According to GGA-PBEsol, FeCoPtRh (Pmmm) has a ρ_calc of 13.34 g/cm3, a mean nearest-neighbor separation of 2.613 Å, an a of 3.643 Å, a b of 3.747 Å, a unit-cell parameter c of 3.764 Å and an average Rh-site bond length (12 nearest neighbors) of 2.629 Å.

At the DFT-LDA level, Pb3Si3C2 (P3m1) shows a ρ_calc of 6.722 g/cm3, a mean nearest-neighbor separation of 2.323 Å, an a of 4.006 Å, a unit-cell parameter c of 12.97 Å and an average distance from the Pb site to its first coordination shell of 2.464 Å.

According to GGA-PBEsol, YO (F-43m) (+1% biaxial strain in the (110) plane) has a ρ_calc of 4.863 g/cm3, a mean nearest-neighbor separation of 2.263 Å, a shortest O nearest-neighbour distance of 2.263 Å, a distance from O to its farthest first-shell neighbor of 2.269 Å and an ε_⊥ (normal to the (110) plane) of -0.806 %.

According to r2SCAN meta-GGA, marcasite-type RuP2 has a ρ_calc of 6.199 g/cm3, a mean nearest-neighbor separation of 2.272 Å, an a of 5.111 Å, a b of 5.899 Å, a unit-cell parameter c of 2.897 Å and an average P-site bond length (4 nearest neighbors) of 2.333 Å. Measurements on it find a density of 6.261 g/cm³ (x-ray) and a = 5.117, b = 5.891, c = 2.871 Å (diffraction, on the paper's own axes).

At the r2SCAN meta-GGA level, In4GaYN6 (Cm) shows a ρ_calc of 6.368 g/cm3, a mean nearest-neighbor separation of 2.079 Å, an a of 6.124 Å, a b of 10.59 Å, a unit-cell parameter c of 5.643 Å and an angle between the a and c axes of the conventional cell of 90.03 deg.

According to GGA-PBE, ordered HgSe0.25Te0.75 (P3m1) has a ρ_calc of 7.414 g/cm3, a mean nearest-neighbor separation of 2.819 Å, an a of 4.638 Å and an average Hg-site bond length (4 nearest neighbors) of 2.844 Å.

According to GGA-PBEsol, BiGaPSb (Pmm2) has a ρ_calc of 6.684 g/cm3, a mean nearest-neighbor separation of 2.611 Å, an a of 4.068 Å, a b of 5.390 Å, a unit-cell parameter c of 4.888 Å and an average Bi-site bond length (4 nearest neighbors) of 2.838 Å.

According to DFT-LDA, La2ScTiO6 (P4/mmm) has a ρ_calc of 6.375 g/cm3, a mean nearest-neighbor separation of 2.114 Å, an a of 3.930 Å, a unit-cell parameter c of 7.870 Å and an average Ti-site bond length (6 nearest neighbors) of 1.950 Å.

At the r2SCAN meta-GGA level, CoPt2NiSi4 (Pm) shows a ρ_calc of 9.626 g/cm3, a mean nearest-neighbor separation of 2.319 Å, an a of 5.278 Å, a b of 3.455 Å, a unit-cell parameter c of 5.866 Å and an angle between the a and c axes of the conventional cell of 90.51 deg.

At the GGA-PBEsol level, PbSi2C2Sn (P3m1) shows a ρ_calc of 6.634 g/cm3, a mean nearest-neighbor separation of 2.193 Å, an a of 3.313 Å, a unit-cell parameter c of 21.39 Å and an average Pb-site bond length (4 nearest neighbors) of 2.979 Å.

At the GGA-PBEsol level, MgCo4S6 (R-3) shows a ρ_calc of 5.083 g/cm3, a mean nearest-neighbor separation of 2.260 Å, an a of 5.699 Å, a unit-cell parameter c of 15.76 Å and an average Co-site bond length (6 nearest neighbors) of 2.288 Å.

At the GGA-PBE level, Y2AlInN4 (Cm) shows a ρ_calc of 5.919 g/cm3, a mean nearest-neighbor separation of 2.180 Å, an a of 10.94 Å, a b of 3.251 Å, a unit-cell parameter c of 5.953 Å and an angle between the a and c axes of the conventional cell of 95.32 deg.

At the GGA-PBEsol level, MnB2 (P6/mmm) (remark: not the ground state) shows a ρ_calc of 5.779 g/cm3, a mean nearest-neighbor separation of 1.890 Å, an a of 2.970 Å, a unit-cell parameter c of 2.879 Å and an average Mn-site bond length (12 nearest neighbors) of 2.239 Å. In the lab, it shows a density of 5.3 g/cm³ (hexagonal, 298 K) and a = 3.007, c = 3.037 Å (diffraction).

According to DFT-LDA, cubic NaTaO3 (Pm-3m) has a ρ_calc of 7.003 g/cm3, a mean nearest-neighbor separation of 2.117 Å, an a of 3.909 Å and an average Ta-site bond length (6 nearest neighbors) of 1.955 Å. As measured, it has a = 3.88 Å (perovskite). As measured, NaTaO3 (Pnma) has a density of 7.127 g/cm³ (single crystal).

According to GGA-PBE, Ti6IrPd (P-6m2) has a ρ_calc of 7.486 g/cm3, a mean nearest-neighbor separation of 2.738 Å, an a of 5.606 Å, a unit-cell parameter c of 4.774 Å and an average Ti-site bond length (12 nearest neighbors) of 2.849 Å.

According to r2SCAN meta-GGA, SnSi11 (Pmm2) has a ρ_calc of 2.799 g/cm3, a mean nearest-neighbor separation of 2.371 Å, an a of 3.907 Å, a b of 11.75 Å, a unit-cell parameter c of 5.527 Å and an average Sn-site bond length (4 nearest neighbors) of 2.547 Å.

According to GGA-PBEsol, cubic double perovskite Sr2ZnMoO6 has a ρ_calc of 5.825 g/cm3, a mean nearest-neighbor separation of 2.096 Å, an a of 7.901 Å and an average Zn-site bond length (6 nearest neighbors) of 2.047 Å.

At the GGA-PBE level, RbO3 (I4/mcm) shows a ρ_calc of 2.772 g/cm3, a mean nearest-neighbor separation of 1.792 Å, an a of 9.145 Å, a unit-cell parameter c of 7.648 Å and an average Rb-site bond length (8 nearest neighbors) of 3.052 Å.

According to GGA-PBE, CdZnSc4O8 (F-43m) has a ρ_calc of 4.483 g/cm3, a mean nearest-neighbor separation of 2.104 Å, an a of 8.961 Å and an average Sc-site bond length (6 nearest neighbors) of 2.133 Å.

At the GGA-PBEsol level, CeZn5 (P6/mmm) shows a ρ_calc of 7.737 g/cm3, a mean nearest-neighbor separation of 2.659 Å, an a of 5.262 Å, a unit-cell parameter c of 4.180 Å and an average Ce-site bond length (18 nearest neighbors) of 3.253 Å. When it is measured, a = 5.43, c = 4.28 Å (diffraction).

According to GGA-PBE, TiGe (P63/mmc) has a ρ_calc of 5.534 g/cm3, a mean nearest-neighbor separation of 2.630 Å, an a of 3.598 Å, a unit-cell parameter c of 6.451 Å and an average Ti-site bond length (6 nearest neighbors) of 2.630 Å. In the lab, TiGe (orthorhombic, Pmm2) shows a density of 5.86 g/cm³.

According to GGA-PBE, AuScPb2 (Fm-3m) has a ρ_calc of 11.04 g/cm3, a mean nearest-neighbor separation of 3.177 Å, an a of 7.337 Å and an average Pb-site bond length (8 nearest neighbors) of 3.177 Å.

At the rev-vdW-DF2 level, NbPtSe2Te2 (P2/m) shows a ρ_calc of 7.698 g/cm3, a mean nearest-neighbor separation of 2.641 Å, an a of 6.087 Å, a b of 3.714 Å, a unit-cell parameter c of 6.704 Å and an angle between the a and c axes of the conventional cell of 93.74 deg.

At the GGA-PBEsol level, Pb2SrInO6 (Fm-3m) shows a ρ_calc of 7.423 g/cm3, a mean nearest-neighbor separation of 2.265 Å, an a of 8.608 Å and an average In-site bond length (6 nearest neighbors) of 2.042 Å.